Calculated properties

Calculations on BaIrTe in P-6m2 with N12 yield a heat of formation of -0.6 eV/atom.
Calculations on SbNS2F6 in C2/m with r²SCAN+D3(BJ) (remark: doubtful) yield a b-axis lattice constant of 6.483 Å. In experiments on it, a = 9.74, b = 6.644, c = 5.334 Å (single crystal, 183.2 K, single-crystal X-ray diffraction, on the paper's own axes).
Calculations on MgAgInTe3 in Cm with PBEsol (remark: without LO-TO splitting) yield an ω_max(Γ) of 254 1/cm.
With HSE06, we obtain for Ti2SiC in R3m a Debye temperature Θ_D from the average sound velocity of 771.1 K.
Calculations on beryllium oxide in P42/mnm (uniaxial strain ε = -1% along [001]) with r2SCAN yield a volume of 7 Å³/atom. Measurements on unstrained BeO (P42/mnm) find a volume of 6.97 Å³/atom (diffraction).
Calculations on Nb3V3Ir2 in R32 with r²SCAN+SOC yield a heat of formation of -0.5 eV/atom.
With MACE-MPA-0 (machine-learned potential), we obtain for TiNbAu in P4/nmm (remark: without LO-TO splitting) an ω_max(Γ) of 229 1/cm.
Calculations on In2C3N6 in C2/m with r2SCAN yield a calculated direct band gap of 1.881 eV.